TASK predicts that an isolated sheet of AsSBr (space group P21/m) (3 layers) has an ionization potential (IP) of 6.37 eV.
GGA-PBEsol gives Ca3CdO2S2 (space group Pmm2) a mean atomic volume of 18.2 A^3/atom.
GGA-PBEsol gives gallium at the aluminum position (next to 12 Ti) in Ti8Al3 (space group C2/m) (1 in 9) a D(E) averaged from about 0.4 eV below to about 0.4 eV above EF of 1.065 states/eV per atom.
DFT-LDA gives a sheet of Li2PdBr6 (space group P-31m) (4 layers) an ionization potential (IP) of 7.03 eV.
GGA-PBEsol gives lead at the strontium position in BaSrMnO4 (space group I4mm) (1 in 4) a net spin magnetisation per cell of 0.000 μB and a largest local spin magnetic moment μ_spin of 2.374 μB.
r²SCAN gives Zr3Ru3Ge2Si (space group P-62m) a mean atomic volume of 16.2 A^3/atom.
GGA-PBEsol gives La2ScAlO6 (space group R-3) a heat of formation of -3.53 eV per atom.
r²SCAN predicts that Ca2Cu2CoO2S2 (space group I4/mmm) (remark: doubtful) has a largest local spin magnetic moment μ_spin of 1.620 μB.
GGA-PBEsol predicts that IrO2 (space group P42/mnm) has a mean atomic volume of 10.5 A^3/atom. Measurements on it find a volume of 10.68 Å³/atom (diffraction).
SevenNet-l3i5 (machine-learned potential) predicts that Na2Li2SrP2 (space group R-3m) has a mean atomic volume of 21.2 A^3/atom.
GGA-PBEsol predicts that the (100) PdNiP surface (space group P4/nmm) (14.3 Å film) has a D(E) averaged from about 0.2 eV below to about 0.2 eV above EF of 0.470 states/eV per atom.
HISS gives Nb2Fe (space group I4/mmm) a D(E) averaged from about 0.4 eV below to about 0.4 eV above EF of 0.412 states/eV per atom, a spin polarisation near the Fermi level of 13.65 % and a largest local spin magnetic moment μ_spin of 2.606 μB.